Simulation summary

| Compound | Space group | Case | Functional | Remark | Result | experiment |
|---|---|---|---|---|---|---|
| LiAsTe2 | C2/c | - | r2SCAN+rVV10 | - | density 5.28 g/cm³; energy above competing phases 34 meV/atom; cohesive energy 2.83 eV/atom | - |
| C3PTh4 | Pm-3m | - | DFT (PBEsol) | - | magnetic moment 0.0 μB per atom | - |
| KAuF4 (potassium tetrafluoroaurate(III)) | I4/mcm | - | r2SCAN meta-GGA | - | magnetic moment 0.0 μB per atom | - |
| YZnSi | P63/mmc | - | r2SCAN meta-GGA | - | magnetic moment 0.0 μB per atom | - |
| AgHf2Na3O6 | C2/m | - | r2SCAN meta-GGA | - | magnetic moment 0.0 μB per atom | - |
| LiMg2Ni2Sb2 | R3m | - | r2SCAN meta-GGA | - | energy above competing phases 46 meV/atom; states at Fermi level 0.24 per eV per atom | - |
| Mg2Nb2O9Zn2 | P-3c1 | - | r2SCAN+rVV10 | - | density 5.22 g/cm³; energy above competing phases 17 meV/atom; cohesive energy 5.74 eV/atom | - |
| Nb2W | Cmme | - | linear response in r2SCAN | - | electron-phonon coupling λ in r2SCAN 0.97 | - |
| H5Rb2Rh | P4/mmm | - | r2SCAN meta-GGA | - | density 3.34 g/cm³; energy above competing phases 58 meV/atom; cohesive energy 2.64 eV/atom | - |
| Ag2Ba | P6/mmm | - | r2SCAN meta-GGA | - | share of sunlight that a flat surface absorbs 43 %; plasmonic quality −ε1/ε2 at 633 nm 0.62; reflectance at 633 nm 59 %; share of daylight that a film 10 nm thick passes 41 % | - |
| GeSbZr | P4/nmm | element: Sb | PBEsol, harmonic | - | lowest optical phonon at Γ (negative if imaginary) by PBEsol 101 cm⁻¹; highest phonon at Γ without the LO shift by PBEsol 222 cm⁻¹; lowest phonon among the waves that double the cell (negative if imaginary) by PBEsol 59 cm⁻¹; most imaginary phonon (negative, or 0 if there is none) by PBEsol 0 cm⁻¹; top of the phonon spectrum by PBEsol 227 cm⁻¹; mean phonon frequency by PBEsol 154 cm⁻¹ | - |
| Cl3LiMg | R3 | - | r2SCAN+rVV10 | - | volume 20 Å³ per atom | - |
| H2NaPd3 | Cmmm | - | r2SCAN meta-GGA | - | formation energy -0.2 eV per atom | - |
| BaCeCs2O4 | C2/m | - | r2SCAN meta-GGA | - | formation energy -2.6 eV per atom | - |
| NaPb2Tm | P4/mmm | - | r2SCAN meta-GGA | - | density 9.01 g/cm³; energy above competing phases 28 meV/atom; states at Fermi level 0.30 per eV per atom | - |
| β-BiI | C2/m | - | r2SCAN+D4 | - | theoretical band gap 1.0 eV | band gap 0.09 eV (ARPES) |
| IrMgPt6 | Fm-3m | - | r2SCAN meta-GGA | - | density 19.17 g/cm³; energy above competing phases 19 meV/atom; cohesive energy 5.68 eV/atom; states at Fermi level 1.08 per eV per atom | - |
| KInH4 | I41/a | - | HSE06 hybrid DFT | - | theoretical band gap 5.2 eV | - |
| Mg6Ga2Ge | P-62m | - | r2SCAN meta-GGA | - | density 3.27 g/cm³; energy above competing phases 52 meV/atom; cohesive energy 2.37 eV/atom; states at Fermi level 0.31 per eV per atom | - |
| FH4Li5 | R3m | - | r2SCAN meta-GGA | without LO-TO splitting | highest zone-center phonon 1141 cm⁻¹ | - |
| HoOCl (holmium oxide chloride) | P4/nmm | - | r2SCAN+D4 | 4f moments left out | magnetic moment 0.0 μB per atom | - |
| CrB-type AlZr | - | - | phonons alone in r2SCAN, at 300 K | - | mean free path of electrons at 300 K in r2SCAN 4.9 nm | - |
| SbCl3 (butter of antimony) | P63/mmc | - | the Bethe-Salpeter equation (on r2SCAN's bands) | - | binding energy of the lowest singlet exciton by the Bethe-Salpeter equation 1.091 eV; height of the first bright exciton above the lowest singlet 444 meV; total oscillator strength of the first bright exciton 0.24 per nm³; best-polarised oscillator strength of the first bright exciton 0.4 per nm³; height of the lowest singlet exciton above the lowest triplet 813.0 meV | - |
| N4Sc3Zr | Pm-3m | - | r2SCAN meta-GGA | - | density 5.09 g/cm³; energy above competing phases -5 meV/atom; cohesive energy 6.78 eV/atom; states at Fermi level 0.13 per eV per atom | - |